PdAg3 (space group I4/mmm), (100) surface, 10.3 Å film
functional: revPBE
computed band gap: 0.0 eV

InGaAs2 (space group P3m1), neutral gallium-on-indium antisite defect, 36-atom cell, from the pure elements
functional: PBEsol
formation energy: -0.3 eV

TiMoCoAu (space group P4mm), (110) surface, 9.0 Å film
functional: PBE
density of states within about 0.2 eV of the Fermi level: 1.216 states/eV per atom

CoNiSi4 (space group C2/m), (001) surface, 12.9 Å film
functional: PBEsol
work function: 5.1 eV

MoP (space group P63/mmc)
functional: LAK
density of states within about 0.4 eV of the Fermi level: 0.404 states/eV per atom

Ta3Nb3P4N2 (space group C2)
functional: PET-OMAD-S (machine-learned potential)
transverse speed of sound in a polycrystal: 3.396 km/s
elastic Debye temperature: 467.9 K

rock-salt BaS (space group Fm-3m), (110) surface, 6.8 Å film
functional: r2SCAN
remark: doubtful: it includes the strain energy of another functional's geometry
surface energy: 0.8 J/m²

α-SnS (space group Pnma), (010) surface, 4.0 Å film
functional: optB86b-vdW
computed band gap: 1.2 eV
lab value: bulk SnS (orthorhombic (GeS-type, Pnma)): band gap 1.16 eV (single crystal, 20 K, x-polarised optical absorption)

SnSi4C2Ge3 (space group Cm), neutral germanium self-interstitial, 30-atom cell, from the pure elements
functional: r2SCAN
formation energy: 2.4 eV

Ni2GeSi (space group P2_1/m), (010) surface, 6.9 Å film
functional: PBE
surface energy: 1.6 J/m²

ScAlO3 (space group R32), neutral aluminum-site vacancy, 40-atom cell
functional: r2SCAN
mean outward shift of the defect site's first shell of neighbours: 0.243 Å
largest shift of a host atom: 0.340 Å

SiO2 (space group Cc)
functional: PBEsol
lattice constant a: 5.085 Å
lattice constant b: 8.733 Å
lattice constant c: 8.384 Å
density: 2.145 g/cm³
mean distance to the nearest neighbour: 1.616 Å
β of the conventional cell: 91.53 °
lab value: a = 18.49, b = 4.991 Å (single crystal, single-crystal X-ray diffraction, on the paper's own axes), density 2.3 g/cm³ (tridymite)

NbAs (space group I4_1md), (100) surface, 5.2 Å film
functional: rev-vdW-DF2
work function: 4.8 eV

Sc2Te3 (space group R-3m), sheet, 3 layers
functional: LDA
ionization potential: 5.4 eV

Hf3TiS8, sheet
functional: PBEsol
ionization potential: 6.1 eV

2H-MoS2, neutral molybdenum-site vacancy, under +1% of biaxial strain in the (0001) plane, 24-atom cell, S-rich
functional: LDA
remark: doubtful: it includes the strain energy of another functional's geometry
formation energy: 3.8 eV

Sb4SeTe5 (space group Cm), (010) surface, 4.2 Å film
functional: PBE
computed band gap: 1.5 eV

RuIrPtNiAl4 (space group Pmmm), gold on the platinum site, 1 in 4
functional: PBE
density of states within about 0.4 eV of the Fermi level: 0.356 states/eV per atom

Ba2Ca5 (space group C2/m), (100) surface, 19.7 Å film
functional: PBEsol
surface energy: 0.5 J/m²

GaAl5AsP5 (space group Pmm2), neutral aluminum-on-phosphorus antisite defect (next to 2 Al and 2 Ga), 24-atom cell
functional: HSE06
remark: doubtful: the moment doesn't fit the electron count, so bands are partly filled on this k-mesh
computed widest gap near the Fermi level: 0.311 eV
computed gap between filled and empty levels: 0.000 eV
net spin moment of the cell: 1.5 μB
largest spin moment on one atom: 0.138 μB

InGaAsSb (space group Pmm2), neutral antimony-on-indium antisite defect, 32-atom cell
functional: PBEsol
remark: doubtful
net spin moment of the cell: 0.248 μB
largest spin moment on one atom: 0.030 μB

C (space group Fmmm), sheet, 2 layers
functional: PBE
work function: 4.3 eV
lab value: C (graphene, P63/mmc): work function 4.6 eV (monolayer)

Ca2NBr (space group R-3m), (11-20) surface, 3.7 Å film
functional: PBE+D4
computed smallest direct gap: 1.066 eV

PbI2 (space group Cmce), sheet, 4 layers
functional: LDA
electron affinity: 4.2 eV